When triclinic CoMn2F6 (space group P-1, No. 2) is calculated with r2SCAN+U, the calculated minimum direct band gap is 3.40 eV.

When monoclinic Li3Mn2NbO6 (space group C2/m, No. 12) is calculated with r2SCAN+U, the calculated minimum direct band gap is 2.38 eV.

When hexagonal Na6BiAs (space group P-6m2, No. 187) is calculated with HSE06, the calculated minimum direct band gap is 0.27 eV, the density is 3.15 g/cm³ and the energy relative to competing phases is 16 meV per atom.

When lanthanum orthoferrite (LaFeO3) is calculated with HSE06, the calculated minimum direct band gap is 3.64 eV and the density is 6.65 g/cm³. In experiments on it, the density is 6.656 g/cm³ (orthorhombic perovskite, Pbnm setting, X-ray density).

When trigonal Pb3Mg3HfO6(SO4)2 (space group P321, No. 150) is calculated with r2SCAN+rVV10, the calculated minimum direct band gap is 3.87 eV.

When monoclinic (SOCl2)(Cl2) (space group Cm, No. 8) is calculated with r2SCAN+D4, the calculated minimum direct band gap is 3.15 eV.

When tetragonal CsAuI3 (space group I4/mmm, No. 139) is calculated with HSE06, the calculated minimum direct band gap is 1.42 eV, the density is 5.29 g/cm³ and the energy relative to competing phases is -28 meV per atom. In experiments on it, the optical gap is 1.31 eV (distorted perovskite, optical reflectivity).

When trigonal AcCmO3 (space group P3m1, No. 156) is calculated with HSE06, the calculated minimum direct band gap is 4.83 eV.

When triclinic Mo3N4S7Cl4 (space group P1, No. 1) (no spin) is calculated with r2SCAN+rVV10, the calculated minimum direct band gap is 1.90 eV.

We ran HSE06 on α-Sb2O3 and found that its calculated minimum direct band gap is 4.40 eV. Experimentally, Sb2O3 (Pccn) has a band gap of 3.32 eV (powder, UV-Vis diffuse reflectance).

When hexagonal LiBeBO3 (space group P-6c2, No. 188) is calculated with HSE06, the calculated minimum direct band gap is 6.90 eV.

We ran HSE06 on olivine NaMnPO4 (space group Pnma, No. 62) and found that its calculated minimum direct band gap is 5.17 eV and its density is 3.44 g/cm³. Measurements on it find a density of 3.41 g/cm³ (natrophilite, natural mineral).